DFT-LDA gives LaY<sub>2</sub>TiO in P4/mmm, #123 a theoretical electronic band gap of 0.00 eV. HSE06 hybrid DFT gives YLuCo<sub>2</sub> in Pm, #6 a density of states N(E) averaged over approximately E<sub>F</sub> ± 0.4 eV of 0.496 states/eV per atom. HSE06 hybrid DFT gives Ni<sub>6</sub>In<sub>2</sub>C in Fm-3m, #225 a Poisson's ratio (Hill) of 0.384, an aggregate compressional wave velocity V<sub>P</sub> of 4.923 km s⁻¹, a transverse elastic wave velocity in the polycrystal of 2.133 km s⁻¹ and an elastic-constant Debye temperature T<sub>D</sub> of 314.9 K. PBEsol+DMFT gives NiAl<sub>5</sub> in C2/m, #12 a maximum dynamically screened moment of a d shell in the paramagnetic state of 0.057 μB, a largest instantaneous d-shell moment m<sub>inst</sub> of 0.999 μB and an effective mass enhancement of 1.082. r2SCAN meta-GGA gives SrTiIrGa in F-43m, #216 a theoretical electronic band gap of 0.61 eV. r2SCAN meta-GGA predicts that La<sub>4</sub>Zn<sub>2</sub>O in I4/mmm, #139 has a formation energy of -1.04 eV atom⁻¹. SevenNet-0 (machine-learned potential) gives Mg2HfTaN4 in P2/m an isotropic shear modulus μ (Hill approximation) of 91.73 GPa, a polycrystalline Young's modulus (Hill) of 239.2 GPa, a Poisson's ratio (Hill) of 0.304, an aggregate compressional wave velocity V<sub>P</sub> of 6.085 km s⁻¹, a transverse elastic wave velocity in the polycrystal of 3.231 km s⁻¹ and an elastic-constant Debye temperature T<sub>D</sub> of 483.9 K. MACE-MPA-0 (machine-learned potential) gives RhCuAl2 in P63mc a c<sub>44</sub> of 38.60 GPa, a Poisson's ratio (Hill) of 0.321, an aggregate compressional wave velocity V<sub>P</sub> of 5.873 km s⁻¹, a transverse elastic wave velocity in the polycrystal of 3.015 km s⁻¹ and an elastic-constant Debye temperature T<sub>D</sub> of 411.8 K. r²SCAN+D3(BJ) predicts that Ta<sub>6</sub>TeS<sub>3</sub> in Amm2, #38 has a crystal density of 11.52 g/cm³, a mean nearest-neighbor separation of 2.595 Å, a unit cell dimension a of 4.705 Å, a lattice parameter b of 4.701 Å, a cell length c of 17.07 Å and an average distance from Te to its 5 nearest neighbors of 2.963 Å. DFT (PBEsol) predicts that Y<sub>3</sub>Ru<sub>2</sub>In in P4/mmm, #123 has a density of states N(E) averaged over approximately E<sub>F</sub> ± 0.2 eV of 0.534 states/eV per atom. r2SCAN meta-GGA predicts that YPtAuAg in I-4m2, #119 (uniaxial [001] strain of +1%) has a lowest zone-centre optic mode frequency (negative when imaginary) of 87.26 1/cm. B1WC predicts that SrSn2Br5Cl in Cm has a theoretical electronic band gap of 3.39 eV. r2SCAN meta-GGA gives Mn<sub>2</sub>Fe<sub>2</sub>PdPt in P2/m, #10 (remark: not the ground state) a unit cell dimension a of 4.815 Å, a lattice parameter b of 2.751 Å, a cell length c of 6.404 Å and a mean distance d<sub>avg</sub> of the 12 nearest atoms from the Pt site of 2.724 Å. HSE06 hybrid DFT predicts that Sc<sub>6</sub>Zn<sub>2</sub>HgAl<sub>3</sub> in Cmmm, #65 has a density of states N(E) averaged over approximately E<sub>F</sub> ± 0.4 eV of 0.439 states/eV per atom, a frequency of the highest optical mode at Γ in the computed cell of 307.6 1/cm and an E<sub>mix</sub> (ref. Sc<sub>2</sub>ZnAl and Sc<sub>2</sub>HgAl, both P4/mmm) of 3.931 meV/atom. mTASK predicts that Ca<sub>2</sub>AuAs in R3m, #160 has a theoretical E<sub>g</sub>^dir of 1.361 eV. HSE06 hybrid DFT predicts that Mo<sub>2</sub>NiRh in Cmmm, #65 has a theoretical electronic band gap of 0.00 eV. r2SCAN meta-GGA predicts that ZrS<sub>2</sub> in Pbca, #61 has a cell volume per atom of 20.1 Å³/atom. DFT (PBEsol) gives Zn<sub>4</sub>S<sub>3</sub>Te in Cm, #8 a cell volume per atom of 21.2 Å³/atom. WC gives TiNbRu6 in P4/mmm a formation energy of -0.16 eV atom⁻¹. SevenNet-0 (machine-learned potential) gives BaTlO<sub>6</sub>I in P312, #149 (remark: without LO-TO splitting) a top zone-centre optical mode of 631 1/cm. HSEsol predicts that MgCu<sub>2</sub>SnTe<sub>3</sub>Se in Cm, #8 has a theoretical E<sub>g</sub>^dir of 0.952 eV. DFT (PBEsol) gives Ag<sub>2</sub>Ir<sub>5</sub> in I4/mmm, #139 a lowest zone-centre optic mode frequency (negative when imaginary) of 61.60 1/cm. GW (G₀W₀@HSE06) predicts that GaAl5SbAs5 in P3m1 (-3% biaxial strain in the (0001) plane) has a theoretical E<sub>g</sub>^dir of 1.538 eV. AM05 gives LiAgS in F-43m, #216 (cell parameters taken from LiAgSe) a theoretical electronic band gap of 0.43 eV. PET-OMat-S (machine-learned potential) gives Hf<sub>4</sub>InGeN<sub>2</sub> in P-6m2, #187 a formation energy of -1.10 eV atom⁻¹. DFT (PBEsol) gives BaSrCa<sub>2</sub>O<sub>4</sub> in Cmmm, #65 a transverse elastic wave velocity in the polycrystal of 3.444 km s⁻¹ and an elastic-constant Debye temperature T<sub>D</sub> of 448.6 K. WC predicts that VFe3 in Pm-3m (remark: doubtful) has a cell volume per atom of 10.9 Å³/atom. r2SCAN meta-GGA predicts that MgCd3S4 in P3m1 (remark: without LO-TO splitting) has a top zone-centre optical mode of 362 1/cm. HSE06 hybrid DFT gives Al<sub>2</sub>RuCu in Fm-3m, #225 a lowest zone-centre optic mode frequency (negative when imaginary) of 153.8 1/cm. HSE06 hybrid DFT predicts that Sc2MoGa3 in R-3m has an incompressibility of 118 GPa. BEEF-vdW gives LiZrRhPb in F-43m, #216 (remark: doubtful) a hole effective mass (harmonic mean over directions) of 0.974 mₑ. r2SCAN meta-GGA gives wurtzite ZnO a lowest zone-centre optic mode frequency (negative when imaginary) of 92.09 1/cm, an isotropic average of the lattice thermal conductivity tensor at 300 K of 48.44 W/(m·K), a phonon thermal conductivity perpendicular to the c-axis at 300 K of 45.92 W/(m·K), a c-axis lattice thermal conductivity at 300 K of 53.46 W/(m·K) and an average lattice thermal conductivity of the isotopically pure crystal at 300 K of 53.71 W/(m·K). Experimentally, ZnO (P63mc) has a thermal conductivity of 60 W/(m K) (300 K), a thermal conductivity of 60 W/(m K) (wurtzite, in the basal plane) and a thermal conductivity of 54 W/(m K) (single crystal, along c, 300 K).